TaRhGe in F-43m by PET-OMat-S (machine-learned potential) -> lowest optical-branch frequency at the BZ center (negative for an imaginary mode) 175.9 1/cm
MgIn2TiO6 in R3 by hybrid DFT (HSE06) -> lowest optical-branch frequency at the BZ center (negative for an imaginary mode) 135.6 1/cm
Ge7Sn9 in P3m1 by PET-OMat-S (machine-learned potential) (remark: metallic, and in good metals electrons carry most of the heat; the lattice part leaves out scattering by electrons, so may be too high) -> lowest optical-branch frequency at the BZ center (negative for an imaginary mode) 20.29 1/cm, direction-averaged lattice contribution to the thermal conductivity at 300 K 12.57 W m⁻¹ K⁻¹, κ_L (⊥ c, 300 K) 14.12 W m⁻¹ K⁻¹, κ_ph ∥ c at 300 K 9.486 W m⁻¹ K⁻¹, κ_l,avg (300 K, no isotope scattering) 13.23 W m⁻¹ K⁻¹
InB4P5 in Imm2 by SevenNet-0 (machine-learned potential) -> lowest optical-branch frequency at the BZ center (negative for an imaginary mode) 74.33 1/cm
B4N2AsP in Pm, at 3 GPa by GFN1-xTB (tight binding) -> lowest optical-branch frequency at the BZ center (negative for an imaginary mode) 171.7 1/cm
ordered CaCu2Te1.5Se0.5 in Cm, at 6 GPa by hybrid DFT (HSE06) -> lowest optical-branch frequency at the BZ center (negative for an imaginary mode) 40.98 1/cm
HfTaGaC in P-3m1 by PET-OMAD-S (machine-learned potential) -> lowest optical-branch frequency at the BZ center (negative for an imaginary mode) 56.73 1/cm
HfPdGa in P-6m2 by DFT (PBEsol) -> lowest optical-branch frequency at the BZ center (negative for an imaginary mode) 95.61 1/cm
La2Ag2SiAl in P3m1 by PET-OMat-S (machine-learned potential) -> lowest optical-branch frequency at the BZ center (negative for an imaginary mode) 46.44 1/cm
ScAgCd2 in Fm-3m, -0.8% biaxial strain in the (111) plane by HSEsol -> lowest optical-branch frequency at the BZ center (negative for an imaginary mode) 109.0 1/cm
zinc-blende BN, +1.2% uniaxial strain along [001] by DFT (r2SCAN) -> lowest optical-branch frequency at the BZ center (negative for an imaginary mode) 1024 1/cm, direction-averaged lattice contribution to the thermal conductivity at 300 K 802.1 W m⁻¹ K⁻¹, κ_L (⊥ c, 300 K) 806.9 W m⁻¹ K⁻¹, κ_ph ∥ c at 300 K 792.4 W m⁻¹ K⁻¹, κ_l,avg (300 K, no isotope scattering) 1798 W m⁻¹ K⁻¹ [observed: unstrained BN (F-43m): thermal conductivity = 760 W/(m K) (300 K); unstrained BN (cubic, F-43m): thermal conductivity = 6 W/(cm K) (polycrystal)]
L12 FePd3, +1.5% biaxial strain in the (110) plane by DFT (r2SCAN) -> lowest optical-branch frequency at the BZ center (negative for an imaginary mode) 118.5 1/cm
ZnI2 in P-3m1, on the lattice of ZnAt2 by HSE06+D3 -> lowest optical-branch frequency at the BZ center (negative for an imaginary mode) 42.99 1/cm
cristobalite-type PNO in I2_12_12_1, +0.8% uniaxial strain along [100] by DFT (r2SCAN) -> lowest optical-branch frequency at the BZ center (negative for an imaginary mode) 226.3 1/cm, orientationally averaged electronic relative permittivity ε_r,∞ 3.032, long-wavelength refractive index n_∞ averaged over polarisation directions 1.741
Na2LiGaF6 in Fm-3m by DFT (r2SCAN) -> lowest optical-branch frequency at the BZ center (negative for an imaginary mode) -126.0 1/cm, orientationally averaged electronic relative permittivity ε_r,∞ 1.976, long-wavelength refractive index n_∞ averaged over polarisation directions 1.406, extraordinary minus ordinary refractive index 0.000
CsHO in Cmc21 by DFT (PBEsol) -> lowest optical-branch frequency at the BZ center (negative for an imaginary mode) 60.49 1/cm, orientationally averaged electronic relative permittivity ε_r,∞ 3.126, long-wavelength refractive index n_∞ averaged over polarisation directions 1.768